First-principles data

With DFT (r2SCAN), we obtain for HfTiO4 (Pmmm) (-0.75% uniaxial strain along [010]) a longest O–X distance (X = first-shell neighbor) of 2.070 Å and an average strain perpendicular to the loading direction of 0.103 %.
Calculations on CdGa2As2 (Cmmm) with DFT (LDA) yield a mean atomic volume of 19.5 Å³/atom.
With DFT (PBE), we obtain for α-quartz SiO2 a total energy with respect to the I-42d structure of 10.33 meV atom⁻¹.
With PET-OMAD-S (machine-learned potential), we obtain for SnO2 (No. 5) (ε_biax = +1% in the (001) plane) a strain-induced change in total energy of 0.456 meV atom⁻¹ and a mean in-plane stress σ_∥ (positive = tensile) of 0.297 GPa.
Calculations on Si4GeC3 (No. 215) (+2% strain along [111], no Poisson relaxation) with DFT (PBE) yield a mean distance to the closest neighbouring atom of 2.011 Å, a shortest Ge–X distance (X in the first shell) of 2.225 Å and a longest Ge–X distance (X = first-shell neighbor) of 2.237 Å.
Calculations on Mn6Rb2O13 (No. 12) with PBE+U yield a mean atomic volume of 12.8 Å³/atom.
Calculations on Ti7HfN4 (No. 44) (under +0.75% shear between [010] and [001]) with PET-OMAD-S (machine-learned potential) yield a strain-induced change in total energy of -3.882 meV atom⁻¹ and a τ of -0.681 GPa.
Experiment gives WSi2 (I4/mmm) a density of 9.8 g/cm³ and a = 3.21, c = 7.88 Å (tetragonal). Calculations on tetragonal WSi2 with DFT (PBEsol) yield a mass density of 9.953 g/cc, a mean distance to the closest neighbouring atom of 2.595 Å, a lattice constant a of 3.201 Å, a unit-cell edge length c of 7.815 Å and an average of the 10 shortest interatomic distances from the W site of 2.609 Å.
With DFT (PBE), we obtain for C2Si (No. 44) a m_h* (harmonic average over directions) of 0.464 m₀.
Calculations on TaTiC2 (No. 123) with DFT (LDA) yield a formation energy from the elements of -0.87 eV atom⁻¹.
With PBE+U, we obtain for Ni5ZnO8 (F-43m) a maximum local spin moment of 2.010 μB.
Experimentally, ZnS (P63mc) has a volume of 19.71 Å³/atom (8-layer polytype, diffraction). Calculations on 8H-ZnS (No. 186) (initial space group P63mc, form 1) with Stillinger-Weber (force field) yield a mean atomic volume of 19.7 Å³/atom.
In experiments on unstrained Cs (bcc, Im-3m), the band gap is 0 eV (a metal, no gap). Calculations on bcc Cs (uniaxial strain ε = -1.6% along [001]) with DFT (r2SCAN) yield a calculated band gap E_g of 0.00 eV.
Calculations on Ge4SSe3 (Pmc21) (-3% uniaxial strain along [100], other dimensions held) with DFT (LDA) yield an average electron effective mass of 0.21 m₀.
With HSE06@PBE, we obtain for Na2H3CO4F (No. 11) (ε_biax = -1% in the (010) plane) a calculated band gap E_g of 7.20 eV.
With DFT (PBE), we obtain for PbSi2CGe2 (No. 156) a mass density of 6.076 g/cc, a mean distance to the closest neighbouring atom of 2.289 Å, a lattice constant a of 3.226 Å, a unit-cell edge length c of 12.76 Å and a first-shell ⟨d⟩ at the Pb site of 2.589 Å.
With DFT (LDA), we obtain for Pb2CGe (R3m) a DOS(E_F) of 0.238 states/eV per atom and a mean Fermi velocity ⟨v_F⟩ of 8.297 10⁵ m/s.
With DFT (LDA), we obtain for CdMg4O5 (No. 71) an average electron effective mass of 0.34 m₀.
Calculations on Ga2AlIn3S3Se3 (No. 8) with DFT (LDA) yield a mean atomic volume of 24.3 Å³/atom.
With DFT (r2SCAN), we obtain for CuAgAs2S2 (No. 31) (ε_biax = -0.5% in the (001) plane) (remark: doubtful: the gap is so narrow that the bands may be crossed or inverted) a calculated minimum vertical band gap of 0.231 eV.
Calculations on Cd2ZnTe3 (I-4m2) (-3% biaxial strain in the (001) plane) with Stillinger-Weber (force field) yield a strain-induced change in total energy of 12.91 meV atom⁻¹ and a mean in-plane stress σ_∥ (positive = tensile) of -2.154 GPa.
With DFT (LDA), we obtain for TiSiN2O (No. 9) (ε_biax = -1.2% in the (001) plane) a mean atomic volume of 13.6 Å³/atom.
When unstrained FeNi (alloy, Fm-3m) is measured, the ordered moment is 2.6 μB (for Fe, neutron diffuse scattering). Calculations on L10 FeNi (uniaxial strain ε = -0.75% along [001]) with DFT (r2SCAN) yield a density of states N(E) averaged over approximately E_F ± 0.2 eV of 0.627 states/eV per atom, a mean Fermi velocity ⟨v_F⟩ of 4.913 10⁵ m/s, an electron spin polarization in an energy window around E_F of -52.36 % and a maximum local spin moment of 2.938 μB.
With MACE-MPA-0 (machine-learned potential), we obtain for Sn4SSeTe2 (No. 12) a min. optical phonon freq. at Γ (imag. as negative) of -30.22 cm^-1.